Computed values

UIrSi (Pnma), +1% biaxial strain in the (001) plane / r2SCAN meta-GGA / DOS near EF (about ±0.4 eV): 0.992 states/eV per atom / spin polarisation in the vicinity of the Fermi level: 32.01 % / largest local magnetic moment (spin contribution): 1.881 Bohr magnetons
barium oxide BaO4 (C2/c, No. 15) / SevenNet-l3i5 (machine-learned potential) (remark: doubtful: it relaxed to a cell whose proportions differ from the given one's by over 8%; without LO-TO splitting) / maximum zone-center phonon frequency (no LO-TO splitting): 1156 1/cm
titanium tin sulfide TiSn2S6 (P-31m, No. 162) / LDA (VWN) / DOS near EF (about ±0.2 eV): 0.150 states/eV per atom
Mn2MoSeTe5 (Cm, No. 8) / rVV10 (remark: doubtful) / magnetic moment per atom: 0.23 μ_B/atom
zirconium platinum nickel silicide Zr3Pt2NiSi3 (P3m1, No. 156), cell parameters taken from Ti3Pt2NiSi3 / GGA-PBEsol / electron band mass: 1.11 m0
YZrNO2 (I2_12_12_1, No. 24), under an applied pressure of 8 GPa / r2SCAN meta-GGA / calculated lowest direct bandgap: 3.204 eV
Pb5C2Ge3 (R3m, No. 160) / r2SCAN meta-GGA / formation energy from the elements: 0.84 eV per atom
strontium metatantalate (P4/mmm, No. 123) / HSE06 hybrid DFT / V/N: 13.6 Å3/atom; vs measured: SrTa2O6 (Pnma): volume 13.12 Å³/atom (diffraction)
AlGa3AsSb3 (P3m1, No. 156), under biaxial strain of -1% in the (0001) plane / PET-OMat-S (machine-learned potential) / V/N: 28.1 Å3/atom
NS2 (Im-3, No. 204) / rev-vdW-DF2 / VRH Poisson's ratio: 0.305
Li2CdSiS2Se2 (Cc, No. 9) / HSE06 hybrid DFT (remark: doubtful: it includes the strain energy of another functional's geometry) / energy relative to the ordered Fmm2 structure: -1.492 meV atom⁻¹
double perovskite strontium aluminum tantalate, under uniaxial strain of +2% in the [110] direction, other dimensions fixed / SevenNet-l3i5 (machine-learned potential) / strain-induced change in total energy: 4.605 meV atom⁻¹ / uniaxial stress (tension positive): 5.958 GPa
C14 TaCo2 (P63/mmc), +4.5% uniaxial strain along [11-20] / MN15-L / DOS near EF (about ±0.4 eV): 1.377 states/eV per atom
sodium osmium bromide NaOsBr6 (R-3m, No. 166), under an applied pressure of 1 GPa / HSE06 hybrid DFT / largest local magnetic moment (spin contribution): 2.202 Bohr magnetons
cobalt nickel nitride Co4Ni4N (I4/mmm, No. 139), under uniaxial strain of +3.6% in the [001] direction, other dimensions fixed / r2SCAN meta-GGA / magnetic moment per atom: 1.06 μ_B/atom
yttrium manganese iron germanide YMnFeGe2 (I-4m2, No. 119) / HISS / calculated electronic band gap: 0.00 eV